In2PSb in P-4m2 was studied in PET-MAD-S 1.6 (machine-learned potential) (remark: without LO-TO splitting), where its top optical phonon equals 295 cm⁻¹.
AlAuMn₂ in P4/mmm was studied in PBEsol, where its density equals 9.467 g/cm³, its mean distance to the nearest neighbour equals 2.684 Å, its lattice constant a equals 3.261 Å, its lattice constant c equals 5.505 Å and its mean distance from the Al site to its 14 nearest neighbours equals 2.858 Å.
ordered Ge₀.₂₅Si₀.₇₅O₂ in C2 (-0.8% (001) biaxial strain) was studied in HSE06@PBE, where its calculated band gap equals 6.76 eV.
In experiments on RbAgO (I4/mmm), the volume is 23.74 Å³/atom (diffraction). Within PBE, RbAgO in I4/mmm is found to have a volume of 25.6 Å³ per atom.
When LiCl (Fm-3m) is measured, the volume is 17.00 Å³/atom (diffraction). Within PET-MAD-S 1.6 (machine-learned potential), wurtzite lithium chloride is found to have a volume of 20.5 Å³ per atom.
ordered In₁.₅Ga₀.₅AsBi in R3m was studied in PET-OMAD-S (machine-learned potential), where its elastic constant C44 equals 16.51 GPa.
Within rev-vdW-DF2+U, MnZrO3 in R-3 (on the lattice of MnTiO3) is found to have a calculated smallest direct gap of 2.810 eV.
As measured, Ti3Au (Pm-3n) has a band gap of 0 eV (A15, a metal, no gap). beta-Ti3Au in Pm-3n was studied in vdW-DF-C09, where its calculated band gap equals 0.00 eV.
AgCoMn₂Sb₂ in R3m (under uniaxial strain of -3% in the [112̄0] direction) was studied in vdW-DF-C09, where its density of states within about 0.2 eV of the Fermi level equals 0.338 states/eV per atom, its spin polarisation near the Fermi level equals 73.60 % and its largest spin moment on one atom equals 4.052 μB.
Within rigid-ion Morse (force field), GeSiO4 in P321 (-2% biaxial strain in the (0001) plane) is found to have a volume of 17.6 Å³ per atom.
ordered Ge₀.₄₃₇₅Si₀.₅₆₂₅ in P3m1 was studied in PBE, where its volume equals 21.8 Å³ per atom.
AlIn₂Cu₃O₆ in C2/m was studied in r2SCAN (remark: doubtful: it includes the strain energy of another functional's geometry), where its energy of formation equals -1.59 eV per atom.
ZnSiN2 in P3m1 (+2.25% biaxial strain in the (0001) plane) was studied in PBE0@PBE, where its calculated band gap equals 2.55 eV.
Within r2SCAN+rVV10, AlB3N4 in Imm2 (at 0.5 GPa) is found to have a calculated smallest direct gap of 3.460 eV.
Within LDA, Al2SeS in P-3m1 (on the lattice of Ga2SeS) is found to have a bulk modulus of 40 GPa.
Within PBEsol, ordered Ba₀.₅Sr₀.₅HfO₃ in P4/mmm (remark: doubtful) is found to have a hole mass (harmonic mean over directions) of 1.184 m_e.
When CdSe (P63mc) at ambient pressure is measured, the volume is 28.05 Å³/atom (diffraction). Within PBE, cubic cadmium selenide in F4̄3m (under 6 GPa) is found to have a volume of 26.7 Å³ per atom.
ReWSr₂O₆ in Fm3̄m was studied in SevenNet-l3i5 (machine-learned potential), where its bulk modulus equals 169 GPa.
CSi₂N₄ in P2₁/m (under uniaxial strain of -1% in the [010] direction) was studied in PBEsol, where its longest distance from Si to its first shell of neighbours equals 1.750 Å and its mean transverse strain equals 0.141 %.
MoLaMgTlO₆ in F4̄3m was studied in PBE, where its lattice constant a equals 8.011 Å, its density equals 7.228 g/cm³ and its mean distance to the nearest neighbour equals 2.124 Å.
Within PBEsol, ordered FeS₀.₅Se₀.₅ in P6̄m2 (under 4 GPa) is found to have a density of states within about 0.2 eV of the Fermi level of 0.948 states/eV per atom and a mean Fermi velocity of 2.675 10⁵ m/s.
A two-dimensional crystal of ordered MoS₀.₅Se₁.₅ (-1.5% in-plane biaxial strain) was studied in GFN1-xTB (tight binding), where its mean electron mass equals 0.62 electron masses.
Pb4Se3Te in P4mm was studied in rev-vdW-DF2, where its volume equals 30.8 Å³ per atom.
LaZrNO2 in Pmma (at 5 GPa) was studied in SevenNet-l3i5 (machine-learned potential), where its volume equals 14.4 Å³ per atom.